Au2InGa2 (P63/mmc): theory against experiment

Lattice constant a: measured: 4.21 Å (single crystal, 293 K, single-crystal X-ray diffraction); 4.205 Å (powder X-ray diffraction) | calculated: DFT (PBE) 4.3 Å; DFT (r2SCAN) 4.219 Å
Lattice constant c: measured: 12.967 Å (powder X-ray diffraction) | calculated: DFT (r2SCAN) 13.08 Å; DFT (PBE) 13.16 Å